VNbO₄ (P4̄m2, no. 115) was studied in WC (remark: doubtful: it includes the strain energy of another functional's geometry), where its E_f equals -2.4 eV per atom.
Within PBE0@PBE, AlTaO4 (Cmmm) is found to have a calculated band-gap energy of 4.5 eV.
Within HSEsol, CsLiMn₃O₆ (C2, no. 5) is found to have a net magnetic moment μ of 0.3 μ_B/atom.
Within r2SCAN, SiS₂ (C2, no. 5) is found to have a reciprocal of the direction-averaged inverse hole effective mass of 1.536 m₀.
Within mBJ, RbSO₂F (P2₁/m, no. 11) (+2% isotropic strain within the (001) plane) (remark: doubtful) is found to have a reciprocal of the direction-averaged inverse hole effective mass of 7.001 m₀.
Within PBEsol, ordered Sn₀.₅Si₀.₅O₂ (Cmmm, no. 65) (+4.5% shear, axes [001] and [010]) is found to have a calculated band-gap energy of 2.0 eV.
WFe₂Al (I4/mmm, no. 139) was studied in PET-OMat-S (machine-learned potential) (remark: doubtful), where its G_H equals 49.76 GPa, its Young's modulus (Voigt–Reuss–Hill average) equals 139.0 GPa, its highest Γ-point phonon frequency of the simulation cell equals 353.5 cm-1, its ν_VRH equals 0.397, its polycrystalline P-wave velocity equals 5.217 km s⁻¹ and its polycrystalline shear wave velocity equals 2.155 km s⁻¹.
Within r2SCAN+rVV10, Ga2TeSe (P63mc) (remark: without LO-TO splitting) is found to have a top zone-centre optical mode of 295 cm-1.
Within GFN1-xTB (tight binding), Al₂GaP₂As (P3m1, no. 156) is found to have a V/N of 22 Å3/atom.
LaYCu2Sb4 (P4mm) (-2.4% uniaxial strain along [100]) was studied in MACE-MPA-0 (machine-learned potential), where its V/N equals 24 Å3/atom.
Within LDA, MgZnSe2 (Pmc21) is found to have a reciprocal of the direction-averaged inverse hole effective mass of 0.378 m₀, a G_H of 19.01 GPa, a Young's modulus (Voigt–Reuss–Hill average) of 51.53 GPa, a ν_VRH of 0.355 and a polycrystalline P-wave velocity of 4.451 km s⁻¹.
In₂Au₂O₃S₃ (C2, no. 5) was studied in r2SCAN, where its calculated band-gap energy equals 0.7 eV.
Ti2TaHfSi4 (Pmmm) (+1% biaxial strain in the (001) plane) was studied in PBEsol, where its mean density of states in a window of roughly ±0.2 eV centred on E_F equals 0.560 states/eV per atom, its E_strain equals 1.649 meV atom⁻¹ and its average in-plane stress (σ_xx + σ_yy)/2 (tensile > 0) equals 1.658 GPa.
ZrMoN₂ (P6̄m2, no. 187) (+1% isotropic strain within the (0001) plane) was studied in PBEsol, where its mean density of states in a window of roughly ±0.2 eV centred on E_F equals 0.442 states/eV per atom, its average band velocity magnitude at E_F equals 4.646 10⁵ m/s, its E_strain equals 4.147 meV atom⁻¹ and its average in-plane stress (σ_xx + σ_yy)/2 (tensile > 0) equals 5.120 GPa.
cubic AlLaO₃ (+3% strain applied along the [110] axis) was studied in r2SCAN+D3(BJ)-ATM+SOC, where its reciprocal of the direction-averaged inverse hole effective mass equals 0.944 m₀, its E_strain equals 10.57 meV atom⁻¹ and its uniaxial stress σ (positive in tension) equals 10.26 GPa.
Fe₂Co₂PtNi (P4/mmm, no. 123) was studied in PBEsol, where its mean density of states in a window of roughly ±0.2 eV centred on E_F equals 0.920 states/eV per atom, its electron spin polarization in an energy window around E_F equals -65.32 % and its largest atomic spin magnetic moment equals 2.776 μB.
Within MACE-MPA-0 (machine-learned potential), HfNb₂C₂Si (P3m1, no. 156) is found to have a G_H of 84.94 GPa, a Young's modulus (Voigt–Reuss–Hill average) of 222.6 GPa, a stiffness matrix element C11 of 336.6 GPa, a stiffness matrix element C12 of 128.0 GPa, a stiffness matrix element C13 of 142.8 GPa and a stiffness matrix element C33 of 267.5 GPa.
Cs₂FBr (P4/mmm, no. 123) was studied in revPBE (remark: doubtful), where its reciprocal of the direction-averaged inverse hole effective mass equals 1.603 m₀.
Within rev-vdW-DF2, a 2D sheet of SnGePCl (+2.25% in-plane biaxial strain) is found to have a CBM depth below vacuum of 4.8 eV.
Hf₂VWSi₄ (Pmmm, no. 47) was studied in WC, where its calculated band-gap energy equals 0.0 eV.
L12 MnPd3 (Pm-3m) was studied in PBEsol, where its V/N equals 14 Å3/atom. Experimentally, MnPd3 (I4/mmm) has a volume of 14.83 Å³/atom (diffraction).
Ga (I-43d) (+1.5% uniaxial strain along [110]) was studied in PET-OMat-S (machine-learned potential), where its E_strain equals -2.026 meV atom⁻¹ and its uniaxial stress σ (positive in tension) equals -0.441 GPa.
TiWCN (R3m) was studied in PW91, where its mean density of states in a window of roughly ±0.2 eV centred on E_F equals 0.343 states/eV per atom and its average band velocity magnitude at E_F equals 6.047 10⁵ m/s.
NiAgCu2 (P4mm) was studied in PBE, where its average band velocity magnitude at E_F equals 4.669 10⁵ m/s, its direction-averaged Drude plasma frequency equals 5.675 eV, its Drude ħω_p (ab-plane component) equals 5.637 eV, its intraband plasma frequency ω_p (E ∥ c) equals 5.752 eV, its (ρλ)_avg over directions equals 9.059 10⁻¹⁶ Ω m² and its ρ_0λ within the basal plane equals 8.663 10⁻¹⁶ Ω m².